First-principles data

## CZTS in I4̄, +2% equibiaxial strain in (001)
r2SCAN meta-GGA results
a-axis length: 5.521 angstrom
c-axis length: 10.55 angstrom
density: 4.538 g/cm^3
nearest-neighbor distance averaged over all atoms: 2.335 angstrom
shortest center-to-vertex distance in the Sn coordination polyhedron: 2.446 angstrom
distance from Sn to its farthest first-shell neighbor: 2.446 angstrom
experiment: unstrained Cu2ZnSnS4 (I-4): a = 5.455, c = 10.88 Å; unstrained Cu2ZnSnS4 (tetragonal, I-4): density 4.49 g/cm³ (directly measured density)

## tetragonal tungsten(VI) oxide in P4/nmm, -0.5% equibiaxial strain in (100)
r2SCAN meta-GGA results
E_strained − E_unstrained: 0.535 meV per atom
half-trace of the in-plane stress tensor (compression negative): -1.240 GPa

## Al3P2As in Imm2, -0.75% uniaxial strain along [001]
PET-OMat-S (machine-learned potential) results
E_strained − E_unstrained: 0.286 meV per atom
uniaxial tensile stress (negative in compression): -0.573 GPa

## W4S3Se5 in P3m1, +2% biaxial strain in the (0001) plane, other dimensions held
PBE+D3(BJ) results
E_strained − E_unstrained: 11.47 meV per atom
half-trace of the in-plane stress tensor (compression negative): 4.871 GPa

## AlN in Fm-3m
DFT (PBE) results
calculated direct gap Eg,dir: 5.412 eV
experiment: AlN (F-43m): smallest direct gap 5.93 eV (film, spectroscopic ellipsometry)

## CuNiMn₂ in R3m
DFT (PBEsol) results
atomic volume: 10.6 Å^3/atom

## Hf3N2O3 in Cmc21
DFT (PBEsol) results
atomic volume: 13.8 Å^3/atom

## hexagonal diamond Si in P63/mmc, +3.6% biaxial strain in the (0001) plane
DFT-LDA results
calculated Eg: 0.22 eV
experiment: unstrained Si (4-layer polytype, P63/mmc): band gap 1.2 eV (optical transmission)

## LiCl in I4/mmm
rev-vdW-DF2 results
elastic constant C11: 71.18 GPa
elastic constant C12: 11.97 GPa
elastic constant C13: 0.30 GPa
elastic constant C33: 16.53 GPa
elastic constant C44: -3.77 GPa

## TiSnPb₂O₆ in P4mm, +1% equibiaxial strain in (001)
DFT (PBEsol) results
E_strained − E_unstrained: 1.933 meV per atom
half-trace of the in-plane stress tensor (compression negative): 2.369 GPa

## orthorhombic MgSiN2 in Pna21
DFT (PBEsol) results
a-axis length: 5.276 angstrom
lattice parameter b: 6.472 angstrom
c-axis length: 4.994 angstrom
density: 3.132 g/cm^3
nearest-neighbor distance averaged over all atoms: 1.827 angstrom
shortest center-to-vertex distance in the N coordination polyhedron: 1.737 angstrom
experiment: a = 5.272, b = 6.473, c = 4.986 Å (300 K, time-of-flight neutron powder diffraction, on the paper's own axes), density 3140 kg/m³ (ceramic, 300 K)

## In₅BN₃P₃ in Cm
MACE-MPA-0 (machine-learned potential) results
remark: without LO-TO splitting
highest Γ-point phonon frequency: 816 cm^-1

## PdIrSi2 in Pmm2
DFT (PBE) results
formation enthalpy: -0.50 eV per atom

## Ni₂ZnO₄ spinel
RPBE results
N(E) within ~0.4 eV of EF: 0.509 states/eV per atom
spin polarization ratio near the Fermi energy: 91.96 %
largest local spin magnetic moment μ_spin: 0.786 Bohr magnetons

## thallium bismuth selenide in R3̄m, +2.4% equibiaxial strain in (0001)
RPBE results
calculated Eg: 0.00 eV

## InNaSTe in Pmm2
PET-OMAD-S (machine-learned potential) results
atomic volume: 24.1 Å^3/atom

## Cd₃SeTe₂ in P3m1, +2% [0001] uniaxial strain
bond-order (force field) results
E_strained − E_unstrained: 2.255 meV per atom
uniaxial tensile stress (negative in compression): 1.134 GPa

## NbHf₂TiSi₄ in Pmmm
DFT (PBE) results
N(E) within ~0.2 eV of EF: 0.541 states/eV per atom

## Mo₂WTaN₂ in P2₁/m, -3% [100] uniaxial strain
rev-vdW-DF2 results
calculated Eg: 0.00 eV

## Pb₅STe₄ in I4/mmm
PET-OMat-S (machine-learned potential) results
formation enthalpy: -0.41 eV per atom

## Ga2AlN3 in Cmc21, -1.6% biaxial strain in the (001) plane
DFT (PBEsol) results
distance from Al to its farthest first-shell neighbor: 1.892 angstrom
out-of-plane strain ε⊥ for the (001) orientation: 0.798 %

## K3NaCr2O8 in P-3m1, -2% biaxial strain in the (10-10) plane
DFT (PBEsol) results
atomic volume: 15.3 Å^3/atom
experiment: unstrained K3NaCr2O8 (P-3m1): volume 15.97 Å³/atom (diffraction)

## Ni₄CoSi₁₀ in Immm
DFT (PBEsol) results
remark: doubtful: it includes the strain energy of another functional's geometry
formation enthalpy: -0.49 eV per atom

## PbSrTi2O6 in P4/mmm
DFT (PBE) results
atomic volume: 12.4 Å^3/atom